| Compound | Space group | System | experimental value | Theory | Remark | Theoretical energy gap [eV] |
|---|---|---|---|---|---|---|
| Al2AsP | Pmc21 | (010) surface, 20.4 Å film | - | HSE06@PBE | - | 2.09 |
| Bi2SeTe2 | R-3m | two-dimensional (2D) nanosheet, N = 3 layers | bulk Bi2SeTe2 (kawazulite, rhombohedral tetradymite-type, R-3m): band gap 0.3 eV (single crystal, 295 K, infrared reflectance with Kramers-Kronig analysis) | r2SCAN+D3(BJ) | - | 0.54 |
| rock salt scandium(III) nitride | - | - | band gap 0.9 eV | HSE06 | - | 0.93 |
| BiSbSeTe2 | - | two-dimensional (2D) nanosheet | - | HSE06@PBE | - | 1.15 |
| ordered Mg0.6Zn0.4O | I4/mmm | (1 1 0) facet, slab thickness = 4.2 Å | - | PBEsol | - | 1.69 |
| FeRuSe2Zr2 | R3m | (11-20) facet, slab thickness = 6.3 Å | - | PBE | doubtful | 0.00 |
| NaYbS2 | R-3m | - | optical gap 2.7 eV (roughly, at an unstated temperature, by optical absorption) | HSEsol | 4f levels left out | 3.25 |
| AsGa3PSb | P3m1 | - | - | HSE06 | - | 0.45 |
| CdHg2Se3 | P3m1 | - | - | HSE06 | - | 0.32 |
| ordered Ta0.5Nb0.5S2 | P2/m | two-dimensional (2D) nanosheet, 1-layer | - | optB88-vdW | - | 0.00 |
| stishovite (silicon(IV) oxide) | - | - | optical gap 8.75 eV (single crystal, 290 K, optical absorption threshold) | HSE06@PBE | - | 7.56 |
| epsilon-titanium(II) hydride | I4/mmm | (1 0 1) facet, slab thickness = 5.1 Å | bulk TiH2 (Fm-3m): band gap 0 eV (metallic, no gap) | LDA | - | 0.00 |
| ordered In0.5Ga0.5N | Pmn21 | (1 0 0) facet, slab thickness = 8.4 Å | In0.5Ga0.5N (alloy, wurtzite, P63mc): band gap 1.75 eV (film, 295 K, optical absorption) | RPBE | - | 0.97 |
| SnGeSeTe | R3m | (11-20) surface, 8.4 Å film | - | HSE06@PBE | - | 0.97 |
| IrSi2Ti | P21/m | - | - | LDA | - | 0.00 |
| Ti2VC3 | Immm | (001) surface, 18.0 Å film | - | rev-vdW-DF2 | - | 0.00 |